First-principles data

PBE+U predicts that RbCrOF3 (Pbam, orthorhombic) has a magnetic moment per atom of 0.00 μB per atom.
PBE gives MnFe2 (Cmmm, orthorhombic) (biaxially strained by +1.5% in the (001) plane, cell otherwise fixed) a magnetic moment per atom of 1.78 μB per atom.
PBEsol gives Fe3Co3Mg2C2 (P4mm, tetragonal) a magnetic moment per atom of 0.51 μB per atom.
PBEsol gives magnetite (Fe3O4) (uniaxial [001] strain of +2%, laterally clamped) a magnetic moment per atom of 0.57 μB per atom. Experimentally, unstrained Fe3O4 (Fd-3m) has a saturation moment per atom of 0.586 μB (approximate).
PBE gives Fe3Ni2 (P4/mmm, tetragonal) (biaxially strained by +2% in the (001) plane) a magnetic moment per atom of 1.82 μB per atom. In experiments on unstrained Fe0.6Ni0.4 (alloy, Fm-3m), the saturation moment per atom is 1.78 μB (magnetisation).
HSEsol predicts that MnMoN2 (P-6m2) (at 12 GPa) has a magnetic moment per atom of 0.00 μB per atom.
PBE gives MnFePtNi (Pmmm, orthorhombic) a magnetic moment per atom of 1.79 μB per atom.
r2SCAN gives NaMgVF6 (P-31c, trigonal) a magnetic moment per atom of 0.22 μB per atom.
PBE gives Ca3Fe2Zn2P4 (C2/m) a magnetic moment per atom of 0.00 μB per atom.
PBEsol gives Co3PdNi3 (R3, rhombohedral) a magnetic moment per atom of 1.04 μB per atom.
r2SCAN predicts that Tl2Ti2V2O11 (C2/m) has a magnetic moment per atom of 0.10 μB per atom.
PBE+U gives Cr5MnO12 (C2) a magnetic moment per atom of 0.72 μB per atom.
PBEsol predicts that NdNi3C (Pm-3m, cubic) (at a pressure of 1.5 GPa) has a magnetic moment per atom of 0.48 μB per atom.
PBE+D3(BJ) gives 1T-VS2 (P-3m1) (on the lattice of PtS2) a magnetic moment per atom of 0.38 μB per atom.
PBE predicts that bcc Fe (Im-3m, cubic) has a magnetic moment per atom of 2.25 μB per atom. In the lab, it shows a saturation moment per atom of 2.2 μB (bulk).
vdW-DF-cx predicts that BaSrFeBiO6 (F-43m) (remark: not the ground state) has a magnetic moment per atom of 0.29 μB per atom.
PBE+U gives AgV2TiF11 (C2/m, monoclinic) a magnetic moment per atom of 0.00 μB per atom.
PBE+U predicts that EuCrPb3 (Pbcm, orthorhombic) has a magnetic moment per atom of 0.81 μB per atom.
r2SCAN gives rhombohedral BiFeO3 (uniaxial [0001] strain of +2%) (remark: not the ground state) a magnetic moment per atom of 1.00 μB per atom. When BiFeO3 (perovskite) is measured, the saturation moment per atom is 0.01 μB (in a saturating field, 5 K, weak ferromagnetism of canted antiferromagnet, epitaxial film, SQUID magnetometry).
PBEsol predicts that CoNi2Pd (P3m1, trigonal) has a magnetic moment per atom of 0.85 μB per atom.
r2SCAN gives CoZn (P-6m2, hexagonal) a magnetic moment per atom of 0.86 μB per atom.
PBE+rVV10L gives VCl2 (C2/m, monoclinic) (biaxially strained by +2.25% in the (001) plane) a magnetic moment per atom of 0.00 μB per atom.
PBEsol gives CuFeV2O7 (C2, monoclinic) a magnetic moment per atom of 0.44 μB per atom.
PBE predicts that DyCo2SnGe (I4mm, tetragonal) has a magnetic moment per atom of 0.96 μB per atom.